| Formula | Space group | System | Functional | Remark | Result | lab value |
|---|---|---|---|---|---|---|
| KLuO2 | P6_3/mmc | - | HISS+SOC | - | theoretical E_g (direct) 6.258 eV | - |
| InGa2BSb4 | Pm | ε_biax = +3% in the (001) plane | r²SCAN | doubtful: the average over energy may be far from the value at the Fermi level itself, and can even change the other way | electronic density of states near the Fermi level (within about 0.2 eV) 0.059 states/eV per atom | - |
| Pb2OFBr | Cmme | - | HSE | - | mass density 7.821 g/cm^3; average nearest-neighbour interatomic distance 2.561 Å; a-axis length 5.836 Å; cell length b 13.11 Å; unit-cell edge length c 5.875 Å; mean Br–neighbor distance (20 nearest neighbors) 3.801 Å | - |
| AcScTeO6 | P312 | -2% uniaxial strain along [0001] | HSE | without LO-TO splitting | highest-frequency Γ mode without LO–TO splitting 726 cm-1 | - |
| CaTl2Br4 | C2/m | - | GGA-PBEsol | - | formation energy -1.45 eV per atom | - |
| PCl3 | P6_3 | under an applied pressure of 1 GPa | HSE06+D3 | - | a-axis length 6.355 Å; unit-cell edge length c 6.456 Å; mass density 2.020 g/cm^3; average nearest-neighbour interatomic distance 2.040 Å; shortest bond length from Cl to its first coordination sphere 2.040 Å; maximum first-shell bond length around chlorine 2.040 Å | - |
| Hg6S5Se | P31m | - | rev-vdW-DF2 | - | formation energy -0.20 eV per atom | - |
| chalcopyrite AgTlSe2 | - | - | r2SCAN+SOC | - | mean atomic volume 29.1 Å^3/atom | AgTlSe2 (P-31m): volume = 28.01 Å³/atom (diffraction) |
| Y3Zn2CdIn6 | C2/m | +2% [010] uniaxial strain | HSE | - | electronic density of states near the Fermi level (within about 0.4 eV) 0.307 states/eV per atom; E_strain 2.730 meV atom⁻¹; uniaxial stress (tension positive) 1.928 GPa | - |
| Cd4SSe2Te | P-4m2 | - | WC | - | theoretical energy gap 0.33 eV | - |
| MgPb2Sn3Te6 | C2/m | - | r²SCAN | - | a-axis length 19.61 Å; cell length b 4.512 Å; unit-cell edge length c 9.040 Å; mass density 6.654 g/cm^3; average nearest-neighbour interatomic distance 3.094 Å; cell angle beta (conventional cell) 103.2 deg | - |
| BaZn2AlGe | Imm2 | - | MS2 | - | mean atomic volume 21.4 Å^3/atom | - |
| Li3ErBi2 | P-3m1 | - | PET-OMat-S (machine-learned potential) | without LO-TO splitting | highest-frequency Γ mode without LO–TO splitting 358 cm-1 | - |
| La3Au3SbAs2H3 | R3 | - | PET-MAD-S 1.6 (machine-learned potential) | - | mean atomic volume 19.5 Å^3/atom | - |
| NaLiSrBr4 | Cm | under an applied pressure of 2 GPa | PET-OMAD-S (machine-learned potential) | - | lowest ω_opt(Γ) (< 0 if imaginary) 38.14 cm-1 | - |
| Cs2GeF2Cl4 | I4/mmm | +1% biaxial strain in the (001) plane | r²SCAN | - | a-axis length 7.125 Å; unit-cell edge length c 10.21 Å; mass density 3.320 g/cm^3; average nearest-neighbour interatomic distance 2.426 Å; shortest bond length from Ge to its first coordination sphere 1.798 Å; maximum first-shell bond length around germanium 1.798 Å | - |
| Hf2ZrNi | P4/mmm | - | HSE | - | theoretical energy gap 0.00 eV | - |
| Sr2La2O2Te3 | C2/m | - | MS0 | - | electron effective mass 0.53 m₀ | - |
| FeCoNi2 | P4/mmm | biaxially strained by +2% in the (001) plane, cell otherwise fixed | GGA-PBEsol | without LO-TO splitting | highest-frequency Γ mode without LO–TO splitting 261 cm-1 | - |
| Y2MoO6 | I-42m | - | r2SCAN+rVV10 | - | theoretical E_g (direct) 4.260 eV | - |
| WSnS2Se2 | P-6m2 | - | r2SCAN+D3(BJ) | - | lowest ω_opt(Γ) (< 0 if imaginary) 21.96 cm-1 | - |
| CaZrIr2Al | I-4m2 | - | PET-OMat-S (machine-learned potential) | without LO-TO splitting | highest-frequency Γ mode without LO–TO splitting 310 cm-1 | - |
| BaCa5Ga2O2 | I4/mmm | - | r2SCAN+D4 | - | mean atomic volume 23.1 Å^3/atom | - |
| SrZnSn3 | I4mm | - | SOGGA11 | - | mean atomic volume 29.6 Å^3/atom | - |